Calculated properties

crystal, symmetry, case, functional, remark, result, measured
Bi5SbTe6, P3m1, -, GFN1-xTB (tight binding), -, second-order elastic constant C44 33.68 GPa; Poisson's ratio from the Hill-averaged bulk and shear moduli 0.348, -
Mn3ZnF8, P-42m, -, GGA-PBEsol, -, electron effective mass m* 0.47 m_0, -
Ga4TeSeS2, -, sheet, GLLB-SC, -, direction-averaged hole mass m_h (harmonic mean) 0.236 m_0, -
GaAlO3, R3c, constrained to the LuAlO3 lattice, GGA-PBEsol, -, calculated energy gap 2.3 eV, "GaAlO3 (alloy, R-3c): band gap = 6.45 eV (film, XPS energy-loss onset)"
CsSnI2Br, Imma, "ordered, space group Imma", HSE06@PBE, -, calculated energy gap 0.5 eV, CsSnI2Br (phase not stated): optical gap = 1.37 eV (Tauc plot)
ordered W0.5Mo0.5S2, -, nanosheet, PET-OMat-S (machine-learned potential), -, average in-plane Young's modulus of the sheet 118.8 N/m, -
Hf2NbNiSi4, Pm, -, r2SCAN meta-GGA, -, ΔH_f -0.5 eV/atom, -
L10 NiFe, P4/mmm, -2.4% biaxial strain in the (001) plane, DFT-LDA, -, net spin moment 1.5 μB per atom, "unstrained NiFe (alloy, Fm-3m): saturation moment per atom = 1.64 μB (magnetic induction)"
half-Heusler NiMnSb, F-43m, -, AM05, -, ΔH_f -0.2 eV/atom, -
cubic palladium diselenide, -, biaxially strained by -0.75% in the (110) plane, r2SCAN meta-GGA, -, average DOS within approximately ±0.4 eV of the Fermi level 0.563 states/eV per atom; strain energy per atom 0.794 meV per atom; average of the two in-plane principal stresses (tension taken as positive) -0.776 GPa, -
ZnGeO2, Pnma, -, HSE06@PBE, -, "calculated direct gap E_g,dir 2.143 eV", -
ordered Si1.5Ge1.5P4, Pm, -, PW91, -, average DOS within approximately ±0.4 eV of the Fermi level 0.206 states/eV per atom, -
YAu2, I4/mmm, constrained to the ScAu2 lattice, GGA-PBEsol, -, "average DOS within approximately ±0.2 eV of the Fermi level 0.329 states/eV per atom; mean magnitude of the group velocity on the Fermi surface 6.994 10⁵ m/s; directionally averaged bare plasma frequency 5.168 eV; intraband plasma energy for polarisation parallel to the basal plane 5.294 eV; intraband plasma energy for polarisation parallel to the c axis 4.907 eV; product of resistivity and electron mean free path, averaged over directions 14.27 10⁻¹⁶ Ω m²", -
β-tridymite SiO2, P63/mmc, at 4 GPa, GGA-PBE, -, volume per atom 17 Å³/atom, SiO2 (P63/mmc) at ambient pressure: volume = 15.23 Å³/atom (diffraction)
Ti3Co3SnSi2, P-62m, -, optB86b-vdW, -, ΔH_f -0.6 eV/atom, -
MnGe3S2Se2, Imm2, biaxially strained by +1.5% in the (001) plane, GGA-PBE, -, net spin moment 0.6 μB per atom, -
GeSSe, P3m1, -, r2SCAN+D3(BJ), -, Voigt–Reuss–Hill shear modulus 24.83 GPa; aggregate Young's modulus Y (VRH) 61.76 GPa; second-order elastic constant C11 152.5 GPa; second-order elastic constant C12 44.11 GPa; second-order elastic constant C13 10.91 GPa, -
CaZrGa2Si2, Imm2, -, PET-OMat-S (machine-learned potential), -, ΔH_f -0.4 eV/atom, -
AuNiPdSn, P3m1, -, revPBE, doubtful, average DOS within approximately ±0.2 eV of the Fermi level 0.643 states/eV per atom, -
WTiO4, Pnc2, -2.4% axial strain along [100] at fixed cross-section, GGA-PBEsol, -, mean nearest-neighbour distance 1.931 Å; shortest O–neighbor distance in the first coordination shell 1.916 Å; longest O bond length in the first coordination shell 2.054 Å, -
AgCuCl2, R3m, P = 1.5 GPa, AM05, -, calculated energy gap 0.4 eV, -
GeSiC2, P3m1, -, MACE-MPA-0 (machine-learned potential), -, volume per atom 11 Å³/atom, -
hcp copper, -, -, vdW-DF-cx, -, lowest Γ-point phonon frequency excluding acoustic modes (imaginary reported as negative) 115.3 cm-1, -
Sc2InBN4, P3m1, P = 8 GPa, GGA-PBEsol, -, "calculated direct gap E_g,dir 1.321 eV", -